## Al5NiRu4 [No. 12]
SevenNet-l3i5 (machine-learned potential) results
mean atomic volume: 13 Å^3/atom

## α-N [No. 205]
r2SCAN+D3(BJ) results
remark: doubtful
mean atomic volume: 21 Å^3/atom

## Sc3TeS2 [No. 164], at 2 GPa
rev-vdW-DF2 results
mean atomic volume: 21 Å^3/atom

## fluorite-type PbO2
r2SCAN+D3(BJ) results
mean atomic volume: 13 Å^3/atom
experiment: PbO2 (P42/mnm): volume 13.88 Å³/atom (diffraction)

## HgAg2SiSe3Te [No. 8], +1.5% isotropic strain within the (010) plane
DFT (PBEsol) results
mean atomic volume: 27 Å^3/atom

## Cd4SeTeS2 [Amm2], -1.6% biaxial strain in the (100) plane
r2SCAN meta-GGA results
mean atomic volume: 28 Å^3/atom

## Ag2TeCl6 [No. 146], ordered R3 structure with 33% unlike-atom pairs
rev-vdW-DF2 results
remark: doubtful: a label or description may not fit the structure that was computed
mean atomic volume: 26 Å^3/atom

## Sc3Sb2Te [C2/c]
r2SCAN meta-GGA results
mean atomic volume: 26 Å^3/atom

## Re3Si [No. 225]
MACE-MPA-0 (machine-learned potential) results
mean atomic volume: 14 Å^3/atom

## β′-MoO3, at 3 GPa
PET-OMAD-S (machine-learned potential) results
mean atomic volume: 12 Å^3/atom
experiment: MoO3 (P21/c) at ambient pressure: volume 13.18 Å³/atom (diffraction)

## monoclinic BiBaO3 [No. 12], uniaxial strain ε = +1.5% along [001]
r2SCAN meta-GGA results
mean atomic volume: 17 Å^3/atom
experiment: unstrained BiBaO3 (C2/m): volume 16.42 Å³/atom (diffraction)

## Ta2O5 [No. 12]
r2SCAN meta-GGA results
remark: doubtful: it relaxed to a cell whose proportions differ from the given one's by over 8%
mean atomic volume: 17 Å^3/atom
experiment: Ta2O5 (Pmmm): volume 12.73 Å³/atom (diffraction)

## Cd3Ti9CN2 [No. 164]
SevenNet-0 (machine-learned potential) results
mean atomic volume: 15 Å^3/atom

## Pd18Cr2MgLi3 [No. 107]
DFT (PBEsol) results
remark: not the ground state
mean atomic volume: 14 Å^3/atom

## Ca2Co2SiN [Immm], -0.5% biaxial strain in the (010) plane
DFT (PBEsol) results
mean atomic volume: 16 Å^3/atom

## Hg3CdTe4 [No. 31], -2.25% isotropic strain within the (001) plane
PET-OMAD-S (machine-learned potential) results
mean atomic volume: 34 Å^3/atom

## AgSn2InTe4 [Cmmm]
r2SCAN meta-GGA results
mean atomic volume: 30 Å^3/atom

## rokühnite (H4FeO2Cl2), uniaxial strain ε = +1.5% along [001]
r2SCAN meta-GGA results
mean atomic volume: 12 Å^3/atom
experiment: unstrained H4FeO2Cl2 (C2/m): volume 12.06 Å³/atom (diffraction)

## Cs2KInF4 [Cm]
HSE06 hybrid DFT results
mean atomic volume: 26 Å^3/atom

## Ga4BPAs4 [No. 44], +2% isotropic strain within the (100) plane
DFT (PBEsol) results
mean atomic volume: 21 Å^3/atom

## Sn3Ca4O10 [No. 139]
SevenNet-0 (machine-learned potential) results
mean atomic volume: 14 Å^3/atom

## Ga6Ca4O12S [No. 217]
DFT (PBEsol) results
mean atomic volume: 17 Å^3/atom

## GaNi8Gd2Ge [No. 71]
r2SCAN meta-GGA results
mean atomic volume: 14 Å^3/atom

## cubic perovskite BaMoO3 [Pm-3m]
HSE06 hybrid DFT results
mean atomic volume: 13 Å^3/atom

## LuZnPO [R-3m]
HSE06 hybrid DFT results
mean atomic volume: 16 Å^3/atom

## MnTiSe8 [No. 89]
DFT-LDA results
mean atomic volume: 20 Å^3/atom

## C2H4P4 [No. 9]
r2SCAN+D3(BJ) results
mean atomic volume: 16 Å^3/atom

## MoNb8 [No. 139]
HSE06 hybrid DFT results
mean atomic volume: 18 Å^3/atom

## ZnPb3S4 [No. 31]
DFT (PBEsol) results
mean atomic volume: 24 Å^3/atom

## Al6Cu2CaSr [No. 38]
HSE06 hybrid DFT results
mean atomic volume: 20 Å^3/atom

## MoCo2Pt [I4/mmm], at 5 GPa
SevenNet-l3i5 (machine-learned potential) results
remark: doubtful: it relaxed to a cell whose proportions differ from the given one's by over 8%
mean atomic volume: 13 Å^3/atom

## ZnBeSe2 [No. 1]
MACE-MPA-0 (machine-learned potential) results
mean atomic volume: 20 Å^3/atom